formula & symmetry & case & theory & remark & result & experimental value \\
\hline
NaLiSiH$_{6}$ & F$\bar{4}$3m & +1% axial strain along [111] at fixed cross-section & PBE & - & energy relative to the unstrained cell 0.082 meV/atom; uniaxial stress, positive in tension 0.579 GPa & - \\
Rh$_{2}$Cu & I4/mcm & - & MACE-MPA-0 (machine-learned potential) & - & volume 13.7 Å³ per atom & - \\
ZrCl$_{3}$ & P6$_{3}$/mcm & -3.6% biaxial strain in (10$\bar{1}$0), no Poisson relaxation & LDA & doubtful: the average over energy may be far from the value at the Fermi level itself, and can even change the other way & density of states within about 0.2 eV of the Fermi level 0.329 states/eV per atom & - \\
MgAl & R$\bar{3}$m & - & PBE & doubtful: the k-mesh, or the interpolation on it, may be too coarse & density of states within about 0.2 eV of the Fermi level 0.401 states/eV per atom; mean Fermi velocity 11.99 10⁵ m/s & - \\
LiCo$_{2}$AlO$_{4}$ & C2/m & - & rigid-ion Morse (force field) & - & volume 8.6 Å³ per atom & - \\
Sr2ZrSnO6 & Fm-3m & - & PBEsol & - & energy relative to the Pmm2 structure -17.78 meV/atom & - \\
rhombohedral LaAlO$_{3}$ & R$\bar{3}$c & under 3 GPa pressure & MACE-MPA-0 (machine-learned potential) & - & volume 11.0 Å³ per atom & LaAlO3 (R-3c) at ambient pressure: volume = 11.05 Å³/atom (diffraction) \\
CaCu5-type YNi$_{5}$ & - & +1% (0001) biaxial strain & MACE-MPA-0 (machine-learned potential) & - & energy relative to the unstrained cell 2.373 meV/atom; mean in-plane stress, positive in tension 2.723 GPa & - \\
Bi$_{2}$Ru$_{2}$O$_{7}$ & Fd$\bar{3}$m & +1% biaxial strain in (001), no Poisson relaxation & PET-OMat-S+D3(BJ) (machine-learned potential) & - & energy relative to the unstrained cell 2.977 meV/atom; mean in-plane stress, positive in tension 3.771 GPa & - \\
YSc$_{2}$N$_{3}$ & P$\bar{3}$m1 & - & r2SCAN & - & mean electron mass 0.22 electron masses & - \\
CsAuAgCl$_{3}$ & Ama2 & - & HSE06 & - & calculated smallest direct gap 3.337 eV & - \\
HfSTe & P3m1 & +2% uniaxial strain along [11-20], other dimensions held & PBE+D3(BJ) & - & density of states within about 0.2 eV of the Fermi level 0.186 states/eV per atom; mean Fermi velocity 3.615 10⁵ m/s; energy relative to the unstrained cell 2.736 meV/atom; uniaxial stress, positive in tension 1.904 GPa & - \\
Nb2WMo2 & R-3m & -1% biaxial strain in the (0001) plane & PET-OMAD-S (machine-learned potential) & - & volume 16.1 Å³ per atom & - \\
Ca2BiTaO6 & I4/m & - & PET-OMat-S (machine-learned potential) & - & volume 14.4 Å³ per atom & - \\
Hf3ZrN4 & C2/m & +1% uniaxial strain along [001] & PBEsol & - & lattice constant a 10.55 Å; lattice constant b 3.178 Å; lattice constant c 5.576 Å; density 12.33 g/cm³; mean distance to the nearest neighbour 2.241 Å; shortest distance from Hf to its first shell of neighbours 2.226 Å & - \\
Sc$_{2}$GaN$_{3}$ & P6$_{3}$/mmc & - & PBE & - & energy of formation -1.22 eV per atom & - \\
WSnSi & Cmcm & - & LDA & - & density 11.36 g/cm³; mean distance to the nearest neighbour 2.707 Å; lattice constant a 4.829 Å; lattice constant b 8.379 Å; lattice constant c 4.777 Å; mean distance from the Sn site to its 10 nearest neighbours 2.793 Å & - \\
HfZrTa$_{2}$W$_{2}$ & Pmma & - & PBEsol & - & volume 18.7 Å³ per atom & - \\
Cs$_{2}$CuBiI$_{6}$ & P4/mmm & - & PET-MAD-S 1.6 (machine-learned potential) & - & volume 42.9 Å³ per atom & - \\
TiW & Cmmm & -2% (001) biaxial strain & PET-OMat-S (machine-learned potential) & without LO-TO splitting & top optical phonon 221 cm⁻¹ & - \\
LaYP$_{2}$ & P4/mmm & - & LDA & - & energy of formation -1.60 eV per atom & - \\
hexagonal NiSe & P6$_{3}$/mmc & -2% (0001) biaxial strain & PBEsol & - & density of states within about 0.2 eV of the Fermi level 0.603 states/eV per atom; energy relative to the unstrained cell 8.290 meV/atom; mean in-plane stress, positive in tension -4.419 GPa & - \\
Sc$_{3}$BN$_{4}$ & Pm & under 9 GPa pressure & RPBE & - & calculated band gap 0.82 eV & - \\
ZrSnSe4 & P-4m2 & on the lattice of ZrSnS4 & PBE & - & density of states within about 0.2 eV of the Fermi level 0.178 states/eV per atom & - \\
InTe & P6$_{3}$/mmc & -3.6% biaxial strain in (0001), no Poisson relaxation & PBE+D3 & without LO-TO splitting & top optical phonon 217 cm⁻¹ & - \\
MgZnRh$_{4}$O$_{8}$ & F$\bar{4}$3m & - & PBE & - & volume 11.4 Å³ per atom & - \\
Fe$_{7}$Co$_{4}$Ni$_{3}$ & P4/mmm & - & CHGNet 0.3.0 (machine-learned potential) & - & volume 11.4 Å³ per atom & - \\
CsCl-type RbI & Pm$\bar{3}$m & +1% (001) biaxial strain & r2SCAN & - & volume 44.1 Å³ per atom & unstrained RbI (Fm-3m): volume = 49.21 Å³/atom (diffraction) \\
Na3Mn2Ag2O6 & P-31m & - & PBE+U & - & volume 13.2 Å³ per atom & - \\
AgPd3Zn4 & R-3m & at 6 GPa & PBEsol & - & calculated band gap 0.00 eV & - \\
In$_{2}$AlAs$_{2}$Sb & Imm2 & - & PBE & - & volume 29.8 Å³ per atom & - \\
α-MoTe$_{2}$ & - & +1% uniaxial deformation along [11$\bar{2}$0] & LDA & - & volume 24.5 Å³ per atom & unstrained MoTe2 (P63/mmc): volume = 24.96 Å³/atom (diffraction) \\